TlCl (space group Cmcm) by PET-OMat-S (machine-learned potential) -> volume 33.4 Å³/atom [lab value: TlCl (Pm-3m): volume = 29.68 Å³/atom (diffraction)]
trigonal SiGe11 (space group No. 156), +1.5% uniaxial strain along [11-20], other dimensions held by Tersoff (force field) -> energy relative to the unstrained cell 2.446 meV/atom, uniaxial stress, positive in tension 2.314 GPa
hexagonal ordered Ta0.5Nb0.5C (space group No. 174), +1.5% uniaxial strain along [0001] by DFT (PBE) -> lattice constant a 5.268 Å, lattice constant c 6.112 Å, density 10.10 g/cm³, mean distance to the nearest neighbour 2.172 Å, shortest distance from Ta to its first shell of neighbours 2.150 Å, longest distance from Ta to its first shell of neighbours 2.210 Å
InGaSSe (space group P-6m2), +1.5% biaxial strain in the (0001) plane, other dimensions held by r2SCAN+D4 -> energy relative to the unstrained cell 4.012 meV/atom, mean in-plane stress, positive in tension 1.621 GPa
tetragonal Al8Cu4Th (space group No. 139) by DFT (PBEsol) -> bulk modulus 112 GPa
ordered In0.5Ga0.5Se, ultrathin sheet by DFT (PBE) -> theoretical smallest direct gap 1.494 eV
tetragonal Ti2WHfO8 (space group No. 115), +2% biaxial strain in the (110) plane by CHGNet 0.3.0 (machine-learned potential) -> energy relative to the unstrained cell 3.513 meV/atom, mean in-plane stress, positive in tension 2.185 GPa
rhombohedral PbMgSe2 (space group No. 166) by MACE-MPA-0 (machine-learned potential) -> shear modulus (Hill average) 26.74 GPa, Young's modulus (Hill average) 68.47 GPa, elastic constant C11 82.14 GPa, elastic constant C12 34.42 GPa, elastic constant C13 36.83 GPa, elastic constant C33 87.26 GPa